Computed values

compound; symmetry; case; experimental value; theory; remark; result
WTaAl2; P3m1; -; -; PET-MAD-S 1.6 (machine-learned potential); -; formation enthalpy 0.1 eV atom⁻¹
Ba2TiSnO6; Fm-3m; at 4 GPa; -; PET-OMat-S (machine-learned potential); -; lowest q = 0 optical phonon frequency ν_opt (minus sign if imaginary) 123.8 cm⁻¹
MnRu₂Si; Fm-3m; on the lattice of MnFe2Si; -; GGA-PBE; -; calculated VBM–CBM gap 0.0 eV
MnFeNi; P3m1; -2.25% uniaxial strain along [0001]; -; GGA-PBE; -; atomic volume 10 Å3/atom
Zr₂CoCu; Pm; -1.5% uniaxial strain along [001]; -; GGA-PBEsol; -; d_max from Co to its first coordination shell 2.752 angstrom
ordered Ga₀.₅Al₀.₅Bi; P3m1; -; -; GGA-PBEsol; doubtful; density of electronic states g(E) within roughly 0.2 eV on either side of the Fermi level 0.043 states/eV per atom
Co₂Ni₂GeSi₃; Pm; -0.5% biaxial strain in the (001) plane; -; GFN1-xTB (tight binding); -; atomic volume 13 Å3/atom
GeSiN₂O; P2₁; +1.5% biaxial strain in the (100) plane; -; HSEsol; -; calculated minimum vertical band gap 4.948 eV
ordered Hf₀.₅Ti₀.₅S₂; P-3m1; +2% biaxial strain in the (0001) plane; -; PBE+D3(BJ); -; "cell parameter a 3.569 angstrom; cell parameter along the c axis 11.18 angstrom; crystal density 4.775 g/cm3; mean nearest-neighbour distance 2.496 angstrom; minimum first-shell coordination distance d_min of S 2.459 angstrom; d_max from S to its first coordination shell 2.534 angstrom"
cubic perovskite SrNbO₃; Pm-3m; +0.8% uniaxial strain along [111]; -; GGA-PBEsol; -; calculated VBM–CBM gap 0.0 eV
rock-salt VO; Fm-3m; +1.5% biaxial strain in the (110) plane; unstrained VO (Fm-3m): volume 8.57 Å³/atom (diffraction); MACE-MPA-0 (machine-learned potential); -; atomic volume 11 Å3/atom
ScInBi₂O₆; R3; -; -; MACE-MPA-0 (machine-learned potential); -; atomic volume 15 Å3/atom
ordered Ge₀.₇₅Si₀.₂₅O₂; Pmm2; -; -; GGA-PBEsol; doubtful: it includes the strain energy of another functional's geometry; formation enthalpy -2.0 eV atom⁻¹
phenacite-type Ge₃N₄; -; -; -; r²SCAN; -; "lowest q = 0 optical phonon frequency ν_opt (minus sign if imaginary) 112.6 cm⁻¹; average electronic part of the relative permittivity 4.774"
SnCdO₂; Cm; -; -; GW (G₀W₀@PBEsol); -; calculated VBM–CBM gap 1.4 eV
orthorhombic SiSe₂; -; +0.5% biaxial strain in the (100) plane; unstrained SiSe2 (Ibam): volume 28.25 Å³/atom (diffraction); r2SCAN+D3(BJ); -; atomic volume 28 Å3/atom
hexagonal FeGe; P6/mmm; -; FeGe (P213): volume 12.89 Å³/atom (diffraction); optB88-vdW; -; atomic volume 15 Å3/atom
ordered Pd₂Ge₀.₇₅Si₀.₂₅; Pmm2; at 4 GPa; -; MACE-MPA-0 (machine-learned potential); -; atomic volume 15 Å3/atom
MnFeGa4O8; F-43m; -1.2% uniaxial strain along [110]; -; GGA-PBEsol; "not the ground state; doubtful"; "density of electronic states g(E) within roughly 0.4 eV on either side of the Fermi level 0.207 states/eV per atom; degree of spin polarisation around EF -95.53 %"
CdZnSSe; P3m1; +2% biaxial strain in the (0001) plane; Cd0.5Zn0.5S0.5Se0.5 (wurtzite, P63mc): band gap 2.45 eV (film, 300 K, optical transmission); GGA-PBE; -; calculated minimum vertical band gap 0.646 eV
SnWSeTe₃; P3m1; -; -; r²SCAN; -; calculated VBM–CBM gap 0.0 eV
HfTiGeSi₃; C2; +1% uniaxial strain along [100]; -; PET-OMAD-S (machine-learned potential); -; "strain energy 1.160 meV atom⁻¹; stress along the uniaxial loading direction (positive for tension) 2.413 GPa"
Ba₂ZrTiO₆; Fm-3m; -; -; GGA-PBEsol; -; atomic volume 13 Å3/atom
hexagonal diamond (C); -; -; C (phase not stated): band gap 5.5 eV (indirect); HSE; -; calculated VBM–CBM gap 4.3 eV